DFT results

## scandium sodium telluride (ScNaTe₂) [No. 160]
SevenNet-0 (machine-learned potential) results
mean atomic volume: 33 Å3/atom

## Rh₃AuZn₂ intermetallic [No. 123]
DFT (PBEsol) results
electronic density of states near the Fermi level (within about 0.4 eV): 1.098 states/eV per atom
max. Γ phonon freq. (computed cell): 258.1 cm⁻¹

## CuAgSiSe3 [P21]
PET-OMat-S (machine-learned potential) results
VRH shear modulus G: 19.27 GPa
VRH Young's modulus: 51.78 GPa
max. Γ phonon freq. (computed cell): 415.1 cm⁻¹
ΔE_mix vs. Cmc21 Cu₂SiSe₃ and Cmc21 Ag₂SiSe₃: 4.270 meV per atom
Poisson's ratio (Hill): 0.344
speed of sound (longitudinal, polycrystalline): 3.949 km s⁻¹

## Ag₂AuZn₃ intermetallic [No. 166]
DFT (PBEsol) results
remark: without LO-TO splitting
highest-frequency Γ mode without LO–TO splitting: 307 cm⁻¹

## ordered Cd₀.₂₅Hg₀.₂₅Zn₀.₅Te₀.₂₅Se₀.₇₅ [No. 8]
PBE0 results
calculated energy band gap: 1.7 eV

## GaAl₆Sb₄As₃ [No. 160]
DFT (r2SCAN) results
formation enthalpy: -0.4 eV/atom

## magnesium iron fluoride (MgFeF₆) [No. 148]
DFT (PBEsol) results
spin polarization P close to the Fermi level: 99.29 %
largest atomic spin magnetic moment: 3.164 μB

## BaSrSc4In2Ga2 [Amm2]
r²SCAN+rVV10+SOC results
mean atomic volume: 28 Å3/atom

## potassium rubidium scandium chloride (KRb₂ScCl₆) [No. 148]
DFT (PBEsol) results
mean atomic volume: 31 Å3/atom

## NbMo3V8 [P-4m2]
DFT (LDA) results
electronic density of states near the Fermi level (within about 0.4 eV): 0.781 states/eV per atom

## lithium beryllium phosphide (LiBeP) [No. 194]
hybrid DFT (HSE06) results
electronic density of states near the Fermi level (within about 0.2 eV): 0.037 states/eV per atom

## Ruddlesden-Popper Ba2SnO4 [I4/mmm], -0.5% uniaxial strain along [001]
DFT (r2SCAN) results
strain-induced change in total energy: 0.223 meV per atom
uniaxial stress σ (positive in tension): -0.815 GPa

## CuO [P42/mmc]
BEEF-vdW results
resistivity–mean free path product in the basal plane: 17.38 10⁻¹⁶ Ω m²
product of resistivity and electron mean free path along the c direction: 8.576 10⁻¹⁶ Ω m²

## discandium carbide [No. 164]
DFT (r2SCAN) results
mean atomic volume: 18 Å3/atom

## cesium indium chloride (CsIn₄Cl₅) [No. 87]
DFT (PBEsol) results
m_h* (harmonic average over directions): 0.647 m_0

## Sn2S3Se [Pm]
TPSS results
remark: doubtful: it includes the strain energy of another functional's geometry
formation enthalpy: -0.4 eV/atom

## barium tantalum selenide (BaTa₂Se₆) [No. 162]
DFT (PBEsol) results
calculated minimum direct energy gap: 0.908 eV

## rubidium barium tantalum oxide (RbBa₂TaO₅) [No. 71]
DFT (PBEsol) results
remark: without LO-TO splitting
highest-frequency Γ mode without LO–TO splitting: 671 cm⁻¹

## KZn₂BO₃Br₂ [No. 155]
DFT (PBEsol) results
calculated energy band gap: 3.7 eV
measured: optical gap = 5.93 eV (UV absorption)

## Ba2SiO4 [I4/mmm]
HSE06+BSE results
BSE refractive index at 589 nm: 2.047
measured: Ba2SiO4 (Pnma): refractive index = 1.83 (at 589 nm, greatest principal value)

## BaHfAs2O8 [C2/m]
DFT (LDA) results
calculated energy band gap: 4.1 eV

## RaSrBr4 [R-3m]
PET-MAD-S 1.6+D3(BJ) (machine-learned potential) results
K_0: 28 GPa

## ZrAgAl [P-6m2], +1.5% uniaxial strain along [0001]
hybrid DFT (HSE06) results
electronic density of states near the Fermi level (within about 0.2 eV): 0.444 states/eV per atom
average v_F: 5.149 10⁵ m/s
strain-induced change in total energy: 1.561 meV per atom
uniaxial stress σ (positive in tension): 1.365 GPa

## PdMn7 [Fm-3m]
HISS results
remark: doubtful
lowest zone-centre optic mode frequency (negative when imaginary): 34.06 cm⁻¹

## Ga₂AlNAs₂ [No. 119]
PET-OMat-S (machine-learned potential) results
mean atomic volume: 19 Å3/atom

## CuGaTe2 [R-3m]
DFT (r2SCAN) results
resistivity–mean free path product in the basal plane: 10.60 10⁻¹⁶ Ω m²
product of resistivity and electron mean free path along the c direction: 10.64 10⁻¹⁶ Ω m²

## Sr3STe2 [P-3m1]
M08-HX results
calculated energy band gap: 4.4 eV

## scandium ruthenium boride (ScRu₃B₂) [No. 191]
PET-OMat-S (machine-learned potential) results
lowest zone-centre optic mode frequency (negative when imaginary): -53.81 cm⁻¹

## scandium aluminum oxide (Sc₆Al₂O) [No. 225]
HSE03 results
electronic density of states near the Fermi level (within about 0.2 eV): 0.880 states/eV per atom
VRH shear modulus G: 51.45 GPa
VRH Young's modulus: 128.0 GPa
stiffness matrix element C11: 128.5 GPa
stiffness matrix element C12: 60.84 GPa
stiffness matrix element C44: 68.17 GPa

## MoAl₃Cu₂ intermetallic [No. 123]
DFT (r2SCAN) results
mean atomic volume: 14 Å3/atom

## SrCu3Si2 [P6/mmm]
revTPSS results
formation enthalpy: -0.2 eV/atom

## mercury zinc selenide (Hg₂ZnSe₃) [No. 156], at 4 GPa
DFT (PBEsol) results
mean atomic volume: 25 Å3/atom